Simulation summary

- CoCu3 [Pmmm]: SevenNet-l3i5 (machine-learned potential) bulk modulus B 191 GPa
- Cd1 Hg1 Te2 [#156]: r2SCAN+D3(BJ) bulk modulus B 42 GPa
- SrHgPBr [Pmm2]: revPBE+D3(BJ) bulk modulus B 25 GPa
- VZn3 [Pm-3m]: PBE bulk modulus B 120 GPa
- InS [P63/mmc]: PBE+D3(BJ) bulk modulus B 30 GPa
- Bi1 Ca6 N2 Sn1 [#225]: PET-OMat-S (machine-learned potential) bulk modulus B 55 GPa
- C1 Se1 Ti1 Zn1 [#160], in the ZnTiCS lattice: PBE bulk modulus B 81 GPa
- Al2 Cu1 Ni1 [#123]: SevenNet-0 (machine-learned potential) (remark: doubtful: it relaxed to a cell whose proportions differ from the given one's by over 8%) bulk modulus B 107 GPa
- Pb5STe4 [I4/mmm]: PBE bulk modulus B 39 GPa
- CsCl-type TaW: EAM (force field) bulk modulus B 243 GPa
- As3 Ga1 P1 Sb3 [#25]: PET-OMAD-S (machine-learned potential) bulk modulus B 48 GPa
- body-centered cubic Mo: PBEsol bulk modulus B 278 GPa [lab value: bulk modulus = 260 GPa (bcc, 293 K, adiabatic)]
- I3 Pb1 Tl1 [#221], in the CsPbI3 lattice: PBE bulk modulus B 13 GPa
- Ag2 Hg1 Ni1 [#12]: MACE-MPA-0 (machine-learned potential) bulk modulus B 84 GPa
- Ag1 Al1 O8 W2 [#15]: PET-MAD-S 1.6 (machine-learned potential) bulk modulus B 138 GPa
- Bi2 Na1 [#227]: PBEsol bulk modulus B 37 GPa
- Ge1 O6 Ti2 [#5]: MACE-MPA-0+D3(BJ) (machine-learned potential) bulk modulus B 14 GPa
- TaMnNiAl [F-43m]: PBE bulk modulus B 198 GPa
- NaLaHf2O6 [Fm-3m], at 12 GPa: PET-MAD-S 1.6 (machine-learned potential) bulk modulus B 223 GPa
- Zn2SeTe [P3m1]: PBE bulk modulus B 48 GPa
- NbN [Fm-3m]: PET-OMat-S (machine-learned potential) bulk modulus B 269 GPa [lab value: bulk modulus = 348 GPa]
- Co1 Fe2 Mn1 [#160]: PET-OMat-S (machine-learned potential) bulk modulus B 120 GPa
- I2 Zn1 [#137]: LDA bulk modulus B 18 GPa
- inverse perovskite LiBaH3: SevenNet-0+D3(BJ) (machine-learned potential) bulk modulus B 44 GPa